O$_3$Sn$_2$Sr (space group Pnma, no. 62)
functional: r2SCAN+rVV10
calculated band gap: 1.79 eV

BCaO$_4$Y (space group Pnma, no. 62)
functional: HSE
calculated band gap: 6.06 eV

CFPa (space group C2/m, no. 12)
functional: HSE
calculated band gap: 0.79 eV

orthorhombic SrSnO3 (space group Pnma)
functional: DD-RSH-CAM with spin-orbit coupling
calculated band gap: 4.85 eV
experiment: optical gap = 4.1 eV (roughly, an indirect gap, at an unstated temperature)

In$_6$MoO$_{12}$ (space group R$\bar{3}$, no. 148)
functional: HSE
calculated band gap: 3.67 eV

spinel CuIn$_5$S$_8$
functional: HSE
calculated band gap: 1.08 eV
experiment: CuIn5S8 (alloy, Fd-3m): band gap = 1.3 eV (optical absorption)

K$_4$O$_4$Th (space group C2/m, no. 12)
functional: r²SCAN
calculated band gap: 1.71 eV

AgGeNd$_3$Se$_7$ (space group P6$_3$, no. 173)
functional: an optimally tuned hybrid
remark: 4f levels left out
calculated band gap: 2.49 eV

stillwellite-type BNdO$_5$Si (space group P3$_1$, no. 144)
functional: r2SCAN+rVV10
remark: 4f levels left out
calculated band gap: 6.01 eV

Ga2CuAsSe2 (space group I-4m2, No. 119)
functional: HSE
calculated band gap: 0.87 eV

Ag6ScF12 (space group R-3)
functional: HSE
calculated band gap: 0.22 eV

Al$_2$AsCuSe$_2$ (space group I$\bar{4}$m2, no. 119)
functional: HSE
calculated band gap: 1.85 eV

O$_6$Si$_2$Ti (space group C2/c, no. 15)
functional: HSE
calculated band gap: 5.23 eV

AgCO$_3$ (space group C2/c, no. 15)
functional: r²SCAN
calculated band gap: 0.53 eV

NbSe5 (space group C2/m), no spin
functional: rev-vdW-DF2
calculated band gap: 0.00 eV

AgGaS$_4$Zn$_2$ (space group I$\bar{4}$2m, no. 121)
functional: HSE
calculated band gap: 2.77 eV